Simulation summary

crystal; space group; case; measured; theory; average volume per atom [Å3/atom]
chalcopyrite CuGaS2; I-42d; -; volume = 18.72 Å³/atom (diffraction); PET-OMat-S (machine-learned potential); 19.1
PbZn4S2Se3; R3m; -; -; LDA; 22.9
Nb4B2SnP; P-6m2; -; -; WC; 15.0
WHfS3Se; P3m1; -; -; vdW-DF-cx; 19.8
InGa3As3N; Pm; +2.4% uniaxial strain along [001]; -; PET-MAD-S 1.6 (machine-learned potential); 21.0
Ta3Mn; P4/mmm; -; -; BLYP; 16.8
Mg2SnPbS2Se2; Cm; -1% uniaxial strain along [001]; -; r2SCAN+rVV10+SOC; 22.7
Sr2Pd3In; R-3m; -; -; rVV10; 22.9